According to r²SCAN, TiTaRuCo5 (Pmm2) (-1% biaxial strain in the (100) plane) has a mean atomic volume of 11.8 Å3/atom. According to MACE-MPA-0 (machine-learned potential), MgZn3O4 (P3m1, trigonal) has a mean atomic volume of 12.3 Å3/atom. According to rev-vdW-DF2, BP (P63/mmc) (+0.5% uniaxial strain along [1-100]) has a mean atomic volume of 15.9 Å3/atom. Experimentally, unstrained BP (F-43m) has a volume of 11.68 Å³/atom (diffraction). According to LDA, Cd4HgTe5 (Imm2, orthorhombic) (uniaxial strain ∥ [100]: +1.5%) has a mean atomic volume of 33.4 Å3/atom. At the rigid-ion Morse (force field) level, Sr2ZrTiO6 (I4/m, tetragonal) (uniaxial strain ∥ [001]: -1%) shows a mean atomic volume of 13.1 Å3/atom. At the GGA-PBE level, Lu (Fm-3m) shows a mean atomic volume of 28.8 Å3/atom. Experimentally, Lu (P63/mmc) has a volume of 29.50 Å³/atom (diffraction). At the MACE-MPA-0+D3(BJ) (machine-learned potential) level, AlB7N8 (Imm2, orthorhombic) (P = 6 GPa) shows a mean atomic volume of 8.6 Å3/atom. According to PET-OMAD-S+D3(BJ) (machine-learned potential), MoSSe (P-6m2, hexagonal) has a mean atomic volume of 17.4 Å3/atom. At the PET-OMAD-S (machine-learned potential) level, Pd4GeSi (P-6, hexagonal) (under biaxial strain of -0.5% in the (0001) plane) shows a mean atomic volume of 14.3 Å3/atom. According to LDA, MnTe (manganese telluride) (P63/mmc, hexagonal) has a mean atomic volume of 21.5 Å3/atom. When it is measured, the volume is 25.20 Å³/atom (diffraction). At the PET-OMat-S (machine-learned potential) level, Zn5S4Se (I-4m2) (-2.4% biaxial strain in the (001) plane) shows a mean atomic volume of 20.4 Å3/atom. At the r²SCAN level, skutterudite iridium triantimonide (uniaxial strain ∥ [111]: -0.8%) shows a mean atomic volume of 25.3 Å3/atom. Measurements on unstrained IrSb3 (Im-3) find a volume of 24.73 Å³/atom (diffraction). At the GGA-PBEsol level, Hf3Nb3Al2C4 (P3m1) (at 4 GPa) shows a mean atomic volume of 13.8 Å3/atom. At the MACE-MPA-0 (machine-learned potential) level, IrNi7Ge2Si6 (Pm, monoclinic) shows a mean atomic volume of 12.8 Å3/atom. At the GGA-PBEsol level, anti-CdCl2-type cesium oxide (under biaxial strain of -1.2% in the (0001) plane) shows a mean atomic volume of 33.3 Å3/atom. Measurements on unstrained Cs2O (R-3m) find a volume of 33.10 Å³/atom (diffraction). According to GGA-PBE, hcp magnesium (P = 8 GPa) has a mean atomic volume of 19.6 Å3/atom. When Mg (P63/mmc) at ambient pressure is measured, the volume is 23.79 Å³/atom (diffraction). At the GGA-PBEsol level, CoH (Fm-3m) shows a mean atomic volume of 6.1 Å3/atom. At the PET-OMat-S (machine-learned potential) level, PdNi6 (Immm) (+0.8% biaxial strain in the (010) plane) shows a mean atomic volume of 11.5 Å3/atom. At the GGA-PBE level, Ga2PSb (R3m, rhombohedral) shows a mean atomic volume of 25.3 Å3/atom. At the r²SCAN level, GaBNP (Pmn21, orthorhombic) shows a mean atomic volume of 11.7 Å3/atom. According to GGA-PBEsol, RuNi (P-3m1, trigonal) has a mean atomic volume of 12.1 Å3/atom. At the MACE-MPA-0 (machine-learned potential) level, Hf4CoIr3Sb4 (P-43m) (-3% uniaxial strain along [111]) shows a mean atomic volume of 20.3 Å3/atom. According to LDA, Ga2SbBr (P-6m2) has a mean atomic volume of 27.8 Å3/atom. At the PET-OMAD-S (machine-learned potential) level, niningerite (magnesium sulfide) (under biaxial strain of -1% in the (001) plane) shows a mean atomic volume of 17.1 Å3/atom. In experiments on unstrained MgS (Fm-3m), the volume is 17.61 Å³/atom (diffraction). According to rev-vdW-DF2, 2H-tungsten diselenide (P63/mmc, hexagonal) has a mean atomic volume of 20.6 Å3/atom. When it is measured, the volume is 20.15 Å³/atom (diffraction). According to LAK, TiSiO4 (F-43m) (+1.5% biaxial strain in the (001) plane) has a mean atomic volume of 20.8 Å3/atom. At the LDA level, Pb3S2Te (I4/mmm) shows a mean atomic volume of 27.7 Å3/atom. At the MACE-MPA-0 (machine-learned potential) level, beta-gallium oxide (under biaxial strain of +3% in the (001) plane) shows a mean atomic volume of 11.4 Å3/atom. In experiments on unstrained Ga2O3 (C2/m), the volume is 10.44 Å³/atom (273 K, diffraction). According to LDA, Al2SeS (P-3m1) has a mean atomic volume of 22.4 Å3/atom. At the LDA level, OsRh3B8 (Amm2, orthorhombic) (under biaxial strain of -0.8% in the (001) plane) shows a mean atomic volume of 8.8 Å3/atom. At the GGA-PBE level, SiPbN2F2 (Cmmm, orthorhombic) (P = 2.5 GPa) shows a mean atomic volume of 13.0 Å3/atom. At the MACE-MPA-0 (machine-learned potential) level, SrMnO3 (Pm-3m) (remark: not the ground state) shows a mean atomic volume of 11.7 Å3/atom. When SrMnO3 (P63/mmc) is measured, the volume is 11.64 Å³/atom (diffraction).